First-principles data

compound; space group; system; experiment; theory; remark; result
orthorhombic ZrTi3O8; C222, No. 21; biaxial ε_∥ = +1.2%, (100) plane; -; rigid-ion Morse (force field); -; "strain energy per atom 2.973 meV/atom; direction-averaged in-plane stress σ_ip (positive for tension) 3.225 GPa"
beta-SrBr2; Fm-3m, No. 225; -; SrBr2 (P4/n): volume 32.22 Å³/atom (diffraction); DFT-PBEsol; -; V/N 32.6 Å³ per atom
Sn3SO6; -; nanosheet, lattice parameters set to Pb3SO6 values; -; DFT-PBEsol; -; calculated bandgap 2.12 eV
HfWO5; I4mm; at 12 GPa; -; PET-OMAD-S (machine-learned potential); -; V/N 16.3 Å³ per atom
orthorhombic SiGe; Ama2, No. 40; -; -; DFT (LDA); -; frequency of the lowest Γ-point optical mode (negative values denote imaginary frequencies) 72.08 cm-1
rock-salt HgTe; Fm-3m, No. 225; -; -; DFT-PBEsol; -; "DOS near E_F (about ±0.2 eV) 0.538 states/eV per atom; average band velocity magnitude at E_F 7.831 10⁵ m/s"
Ru11Pt; Pmm2; -; -; DFT-PBE; -; "unit-cell edge length a 2.726 Å; b-axis length 12.95 Å; c-axis lattice parameter 4.726 Å; theoretical density 13.01 g/cm³; mean nearest-neighbor separation 2.644 Å"
tetragonal NbZrO4; P4/mmm, No. 123; uniaxial strain ε = +3.6% along [110]; -; DFT-PBE; -; V/N 11.0 Å³ per atom
rhombohedral BaFe2TiO6; R3, No. 146; uniaxial strain ε = +1% along [0001]; -; DFT (r2SCAN); -; average transverse strain -0.211 %
rhombohedral ScOF; R-3m, No. 166; -; -; PET-OMat-S (machine-learned potential); without LO-TO splitting; highest phonon wavenumber at q = 0 (without LO–TO splitting) 520 cm-1
monoclinic Pd3HgCd3Sn; Pm, No. 6; biaxial ε_∥ = -2%, (100) plane; -; DFT-PBE; -; "DOS near E_F (about ±0.2 eV) 0.335 states/eV per atom; direction-averaged in-plane stress σ_ip (positive for tension) -2.611 GPa"
phase III KNO3; -; -; -; DFT-PBE; without LO-TO splitting; highest phonon wavenumber at q = 0 (without LO–TO splitting) 1341 cm-1
orthorhombic FeNiB2; Amm2, No. 38; biaxial ε_∥ = -1.2%, (001) plane; -; DFT-PBE; -; "DOS near E_F (about ±0.2 eV) 0.393 states/eV per atom; average band velocity magnitude at E_F 3.444 10⁵ m/s; spin polarization P close to the Fermi level 7.89 %; highest spin magnetic moment among all atomic sites 1.171 μ_B; strain energy per atom 3.504 meV/atom; direction-averaged in-plane stress σ_ip (positive for tension) -5.810 GPa"
tetragonal KMgScN2; P-4m2, No. 115; uniaxial strain ε = +0.8% along [001]; -; DFT-PBEsol; -; "unit-cell edge length a 3.896 Å; c-axis lattice parameter 6.254 Å; theoretical density 2.385 g/cm³; mean nearest-neighbor separation 2.297 Å; smallest first-neighbour distance of magnesium 2.119 Å; longest Mg bond length in the first coordination shell 2.119 Å"
trigonal Mg3CdZn2Se6; P3m1, No. 156; +2.25% [1-100]/[0001] shear strain; -; DFT-PBE; -; average electron effective mass 0.13 m_0
Janus SnSSe; -; -; -; DFT (LDA); -; V/N 23.1 Å³ per atom